Al2Se2ClBr (Pmm2, no. 25), -1.2% biaxial strain in the (001) plane
functional: r2SCAN
calculated smallest direct gap: 1.820 eV

hafnium tungsten molybdenum nitride (Hf2WMo3N6) (P3m1, no. 156)
functional: SCAN
DOS near E_F (about ±0.4 eV): 0.343 states/eV per atom

TlVGe2O6 (C2/c, no. 15)
functional: PBE+U
cell volume per atom: 13.6 Å^3/atom

Pb2SeSO6 (Pm, no. 6), -2% biaxial strain in the (010) plane
functional: PBEsol
first-shell Pb bond distance (max.): 3.016 Å
relative change in the (010) interplanar spacing: 1.511 %

lanthanum iron copper oxide (La4FeCuO8) (Cmmm, no. 65), +0.8% biaxial strain in the (010) plane
functional: PBEsol
total magnetic moment per atom: 0.22 Bohr magnetons per atom

AgNO3 (R3c), +2% uniaxial strain along [0001], other dimensions held
functional: MACE-MPA-0+D3(BJ) (machine-learned potential)
remark: doubtful: it relaxed to a cell whose proportions differ from the given one's by over 8%
energy difference ΔE with respect to the unstrained lattice: 0.622 meV per atom
uniaxial stress (+ tensile, − compressive): 0.700 GPa

hafnium zirconium oxide (HfZr3O8) (Cmmm, no. 65), at 6 GPa
functional: PBE
calculated VBM–CBM gap: 3.45 eV

GaVGe2 (R3m), at 2 GPa
functional: r2SCAN+rVV10
calculated VBM–CBM gap: 0.00 eV

titanium molybdenum nitride (TiMoN2) (P3m1, no. 156), -2% biaxial strain in the (0001) plane
functional: PBE
relative change in the (0001) interplanar spacing: 1.001 %

full-Heusler ZrCo2Sn
functional: LDA
remark: doubtful: the smearing may have much effect on the result
total magnetic moment per atom: 0.40 Bohr magnetons per atom
experimental value: saturation moment per atom 0.45 μB (polycrystal, SQUID magnetometry)

zinc oxide (ZnO), nanosheet
functional: r2SCAN
electron affinity: 3.03 eV

Sb (R-3m, no. 166)
functional: PBE+D3(BJ)
bulk modulus K: 64 GPa
experimental value: Sb (trigonal, R-3m): bulk modulus 42 GPa

hexagonal BN
functional: HSE06@PBE
calculated smallest direct gap: 4.857 eV
experimental value: BN (hexagonal (layered), P63/mmc): smallest direct gap 6.42 eV (film, 300 K, photocurrent excitation spectroscopy)

copper iron platinum fluoride (CuFePt2F12) (P-1, no. 2), -1.5% uniaxial strain along [100]
functional: PBEsol
first-shell Cu bond distance (max.): 2.036 Å
strain averaged over the two transverse directions: 0.263 %

WMoSe2Te2 (P21/m, no. 11), +1.6% biaxial strain in the (001) plane
functional: r2SCAN+rVV10
calculated VBM–CBM gap: 0.00 eV

As2SeTe2 (R-3m, no. 166)
functional: PBE+D4
lowest Γ-point phonon frequency excluding acoustic modes (imaginary reported as negative): 58.03 cm⁻¹